DFT results

HSE06+D3 predicts that TiCl2I2 (space group Cmmm) has a computed energy gap of 1.5 eV.
GGA-PBEsol predicts that wolframite-type zinc molybdate has a computed energy gap of 2.2 eV. Experiment gives it a band gap of 3.17 eV (powder, diffuse reflectance).
GW (G0W0@PBE) predicts that ferroelectric lithium tantalate (space group R3c) has a computed energy gap of 5.4 eV. When it is measured, the optical gap is 4.64 eV (single crystal, optical absorption).
HSE06 gives Cu2Y2Sr2SeSTe4 (space group Amm2) a computed energy gap of 1.3 eV.
HISS gives RuPt4Au intermetallic (space group Amm2) a computed energy gap of 0.0 eV.
AM05 predicts that Sc3TiPt2 intermetallic (space group P4/mmm) has a computed energy gap of 0.0 eV.
HSE06 predicts that W2B (space group Pbcn) has a computed energy gap of 0.0 eV. When W2B (I4/mcm) is measured, the band gap is 0 eV (a metal, no gap).
r²SCAN predicts that CaBaSTe (space group P21/m) has a computed energy gap of 1.8 eV.
HSE12 predicts that V6PdPt intermetallic (space group Pm-3) ((1+1) SL) has a computed energy gap of 0.0 eV.
HSEsol predicts that magnesium sesquicarbide (Mg2C3) (space group C2/m) has a computed energy gap of 2.3 eV.
LDA gives Co2Fe4SiGe (space group Pmn21) ((2+2) SL) a computed energy gap of 0.0 eV.
r²SCAN predicts that CoCuPtAl2 intermetallic (space group Pmm2) ((1+1) SL) has a computed energy gap of 0.0 eV.
LDA gives hafnium zirconium tin sulfide (HfZrSn2S8) (space group P2/m) ((1+1) SL) a computed energy gap of 0.0 eV.
r²SCAN predicts that scandium aluminum telluride (ScAlTe2) (space group P-3m1) ((4+4) SL) has a computed energy gap of 0.0 eV.
HSE06 predicts that Zr2Al3 (space group Fdd2) has a computed energy gap of 0.0 eV.
r²SCAN predicts that barium silver antimonide (BaAgSb) (space group P63/mmc) has a computed energy gap of 0.3 eV.
HISS predicts that cesium thulium oxide (CsTmO2) (space group R-3m) has a computed energy gap of 0.0 eV.
GGA-PBEsol gives YScAu2Cd2 intermetallic (space group P4/mmm) ((1+1) SL) a computed energy gap of 0.0 eV.
WC predicts that L12 Rh3Ti has a computed energy gap of 0.0 eV. In the lab, it shows a band gap of 0 eV (a metal, no gap).
HSE06@PBE predicts that Ba2HFI2 (space group P-4m2) ((1+1) SL) has a computed energy gap of 4.5 eV.
HSE06 gives Ti4NiPt intermetallic (space group P4/mmm) ((1+1) SL) a computed energy gap of 0.0 eV.
GGA-PBEsol gives C54 TiSi2 (space group Fddd) a computed energy gap of 0.0 eV. As measured, it has a band gap of 0 eV (face-centred orthorhombic, a metal, no gap).
HSE06 gives In3AgSbAsSe2 (space group Pmm2) ((1+1) SL) a computed energy gap of 0.3 eV.
LDA predicts that Mg2SiGeO6 (space group C2/m) ((1+1) SL) has a computed energy gap of 3.6 eV.